Computed values

| crystal | symmetry | case | experimental value | method | remark | result |
|---|---|---|---|---|---|---|
| GaNbTe4 | P2/m | - | - | PBE+D3(BJ) | - | formation energy -0.21 eV/atom |
| Ag2GaAlO4 | C2/m | at 15 GPa | - | DFT (PBEsol) | - | lattice constant a 11.47 Å; lattice constant b 2.829 Å; lattice constant c 4.933 Å; density 7.827 g/cm³; mean distance to the nearest neighbour 2.027 Å; shortest distance from O to its first shell of neighbours 1.889 Å |
| HfO4Zr | P-4m2 | - | - | GLLB-SC | - | mean electron effective mass 1.10 m_e |
| CErInNb | P6_3mc | - | - | DFT (PBE) | - | calculated band gap 0.00 eV |
| ClFK2 | P4/mmm | - | - | DFT (PBE) | - | formation energy -2.26 eV/atom |
| Bi2SeTe2 | - | freestanding sheet | - | HSE06@PBE | - | calculated smallest direct gap 1.684 eV |
| orthorhombic ZnGeN2 | Pna21 | - | band gap 3.4 eV (photoluminescence) | HSE06@PBE | - | calculated smallest direct gap 3.168 eV |
| NiPtTe2 | R3m | biaxially strained by +0.75% in the (0001) plane | - | PBE+D3(BJ) | - | volume 20.7 Å³/atom |
| B4Y | P4/mbm | - | formation enthalpy -261.7 kJ/mol (UB4 type, 298 K, reaction calorimetry with Pt) | PET-MAD-S 1.6 (machine-learned potential) | - | formation energy -0.68 eV/atom |
| WMo3S6Se2 | Cm | at 6 GPa | - | PBE+D3(BJ) | - | hole mass (harmonic mean over directions) 0.599 m_e |
| Ti5SnN6 | C2/m | +1.5% biaxial strain in the (001) plane | - | DFT (PBE) | - | lattice constant a 16.10 Å; lattice constant b 3.096 Å; lattice constant c 5.355 Å; density 5.864 g/cm³; mean distance to the nearest neighbour 2.145 Å; shortest distance from Ti to its first shell of neighbours 2.100 Å |
| Ga4In3Sb7 | R3m | - | - | PET-OMat-S (machine-learned potential) | without LO-TO splitting | highest zone-center phonon frequency 204 cm-1 |
| KFeTe2 | C2/c | -1.5% biaxial strain in the (010) plane | - | DFT (PBE) | - | net magnetic moment 0.00 μB/atom |
| In2PI | P3m1 | at 3 GPa | - | r2SCAN+D3(BJ) | - | calculated band gap 0.00 eV |
| N2OTi2 | Cmc2_1 | - | - | DFT (PBEsol) | - | formation energy -2.07 eV/atom |
| AlBGa4P6 | Cm | - | - | DFT (PBEsol) | - | volume 18.6 Å³/atom |
| C6Mo3Ta2Zr | P2/m | - | - | PET-MAD-S 1.6 (machine-learned potential) | without LO-TO splitting | highest zone-center phonon frequency 677 cm-1 |
| Sr2HfTiO6 | P4/mmm | at 15 GPa | - | PET-OMat-S (machine-learned potential) | - | volume 12.3 Å³/atom |
| La2NiO6Ti | P4/mmm | - | La2NiO6Ti (P21/c): ordered moment 2.05 μB (for Ni, 1.5 K, neutron powder diffraction) | DFT-LDA | doubtful | largest spin moment on one atom 0.000 μB |
| In2Ga2PSb3 | Amm2 | +1.6% biaxial strain in the (001) plane | - | DFT (PBE) | - | energy relative to the unstrained cell 3.155 meV/atom; mean in-plane stress, positive in tension 0.978 GPa |
| NaLaZr2O6 | Imm2 | - | - | HSE06@PBE | - | calculated band gap 5.61 eV |
| MnN2V | R-3m | uniaxial [11-20] strain of -1% | - | DFT (PBE) | - | mean transverse strain 0.250 % |
| BGaInN3 | Amm2 | - | - | rVV10 | - | formation energy 0.00 eV/atom |
| V3InN4 | Pm-3m | - | - | r2SCAN meta-GGA | not the ground state | net magnetic moment 0.66 μB/atom |
| CsF7K2Ni2 | I4/mmm | - | - | r2SCAN meta-GGA | - | net magnetic moment 0.00 μB/atom |
| tausonite (O3SrTi) | - | uniaxial [111] strain of +1.2% | unstrained O3SrTi (cubic perovskite, Pm-3m): smallest direct gap 3.77 eV (single crystal, 300 K, spectroscopic ellipsometry) | GW (G0W0 from PBEsol) | - | calculated smallest direct gap 3.664 eV |
| MoO12W3 | Pmm2 | biaxially strained by +1.5% in the (001) plane | - | DFT (PBE) | doubtful | hole mass (harmonic mean over directions) 1.732 m_e |
| FHHf2 | P-4m2 | at p = 6 GPa | - | DFT (PBEsol) | - | volume 13.1 Å³/atom |
| MoReS3Se | Pmm2 | +1.6% uniaxial strain along [010] | - | rev-vdW-DF2 | - | volume 18.4 Å³/atom |
| MoOSe | P213 | - | - | DFT (PBEsol) | - | density of states within about 0.4 eV of the Fermi level 0.858 states/eV per atom |
| Br2Cl2MnZn | C2/m | - | - | DFT-LDA | - | formation energy -1.29 eV/atom |
| Ga2SeTe | - | freestanding sheet | - | HSE06 hybrid DFT | - | calculated smallest direct gap 1.985 eV |